DFT results

ZrBr2 (zirconium dibromide) [P6_3/mmc] by rev-vdW-DF2 -> E_form -1.36 eV atom⁻¹ [experiment: ZrBr2 (phase not stated): formation enthalpy = -96.7 kcal/mol, or -1.4 eV/atom (298 K)]
CaCuAs [P6_3/mmc] by DFT-HSE06 -> cell volume per atom 20.1 A^3/atom
CaP2O6 [C2/m] by DFT-r2SCAN -> cell volume per atom 15.1 A^3/atom [experiment: CaP2O6 (Cc): volume = 13.07 Å³/atom (296 K, diffraction)]
RbTaCl6 [F-43m], temperature: 600, doping: 21 by a constant relaxation time in r²SCAN with spin-orbit coupling -> Seebeck coefficient at 600 K and an electron concentration of 10²¹ cm⁻³ in the constant relaxation time approximation -183 uV/K, thermopower at 600 K for hole doping of 10²¹ cm⁻³ within the constant scattering time approximation 195 uV/K
Sr2N (strontium subnitride) [R-3m] by rev-vdW-DF2 -> E_form -0.68 eV atom⁻¹
Sr2Pb [P6_3/mmc] by DFT-r2SCAN -> E_form -0.68 eV atom⁻¹
Rb2ZnTiO4 [Cmc2_1] by DFT-HSE06 -> calculated band gap E_g 4.96 eV
YOBr (yttrium oxybromide) [R-3m] by r²SCAN+rVV10 -> cell volume per atom 20.8 A^3/atom
Cd2SeCl2 [P3m1] by G₀W₀@r²SCAN (with r²SCAN's spin-orbit coupling added) -> calculated smallest direct gap from G0W0 with spin-orbit coupling 1.52 eV, calculated offset of the smallest direct gap above the band gap in G0W0 with SOC 0.00 eV
Na2SnGeF6 [R3m] by DFT-HSE06 -> calculated min. direct gap 5.54 eV
RbVMoO6 [P1] by DFT-HSE06 (remark: without LO-TO splitting) -> maximum zone-center phonon frequency (no LO-TO splitting) 1018 cm-1
zircon-type tantalum borate by DFT-HSE06 -> calculated min. direct gap 5.29 eV
HfW2N [P4/nmm] by DFT-r2SCAN -> cell volume per atom 13.9 A^3/atom
LiNiAs [R-3m] by r²SCAN, for the best-conducting or the mean polarisation -> first plasmon energy E_p (best-conducting or mean polarisation) 16.98 eV
SrTiSiO5 [C2/c] by DFT-r2SCAN -> K_0 140 GPa
Li3AuS2 [Ibam] by r²SCAN+rVV10 -> ρ 4.64 g/cm³, energy relative to competing phases -4 meV atom⁻¹, E_coh 3.63 eV atom⁻¹
K2PbH2S3 [P1] by DD-RSH-CAM with spin-orbit coupling -> calculated energy by which the lowest direct gap exceeds the band gap with the DD-RSH-CAM functional 0.07 eV
Lu2(CN2)3 (lutetium carbodiimide) [R32] by r²SCAN, of the electrons alone, at long wavelengths -> n 1.910, birefringence δ 0.589
KRh2As2 [I4/mmm] by phonons alone in PBEsol, at 300 K -> electron mean free path at 300 K 10.7 nm
Rb(AsF3)(BF4) [P2_13] by DFT-HSE06 -> calculated min. direct gap 8.12 eV
SrTeO3 (strontium tellurite) [R3c] by DFT-r2SCAN -> ρ 5.23 g/cm³, energy relative to competing phases 78 meV atom⁻¹, E_coh 4.55 eV atom⁻¹ [experiment: SrTeO3 (phase not stated): density = 4.82 g/cm³]
ZrVO3(PO4) [Pca21] by DFT-r2SCAN -> E_form -2.88 eV atom⁻¹
GeS2 (germanium(IV) sulfide) [Cmc2_1] by DFT-r2SCAN -> ρ 3.11 g/cm³, energy relative to competing phases 38 meV atom⁻¹, E_coh 3.63 eV atom⁻¹ [experiment: GeS2 (orthorhombic, Fdd2): density = 3.01 g/cm³; GeS2 (phase not stated): cohesive energy = 3.63 eV per atom (heats of formation)]
MoO3·H2O [Cmc2_1] by r²SCAN+rVV10 -> ρ 3.77 g/cm³, energy relative to competing phases 0 meV atom⁻¹, E_coh 4.81 eV atom⁻¹ [experiment: H2MoO4 (phase not stated): density = 3.112 g/cm³]
Mg2Zr2Se2S3 [P-3m1] by DFT-r2SCAN -> net magnetic moment μ 0.00 Bohr magnetons per atom
CuZnGaTe3 [C222_1] by DFT-HSE06 -> E_form -0.49 eV atom⁻¹
(NF4)(HF2) [I-4m2] by DFT-r2SCAN -> calculated band gap E_g 3.30 eV
Ca2ScSbO6 [P2_1/c] by DFT-r2SCAN -> cell volume per atom 12.2 A^3/atom
chalcopyrite AgInS2 [I-42d] by r²SCAN+rVV10 -> ρ 4.91 g/cm³, energy relative to competing phases -10 meV atom⁻¹, E_coh 3.55 eV atom⁻¹ [experiment: density = 5 g/cm³ (chalcopyrite, low-temperature form)]
chalcopyrite copper indium sulfide by r²SCAN+rVV10 -> net magnetic moment μ 0.00 Bohr magnetons per atom
KAgV2O6 [C2/c] by r²SCAN+rVV10 -> ρ 3.91 g/cm³, energy relative to competing phases -3 meV atom⁻¹, E_coh 5.34 eV atom⁻¹
Pb2InSe2Br [Imm2] by DFT-r2SCAN -> net magnetic moment μ 0.00 Bohr magnetons per atom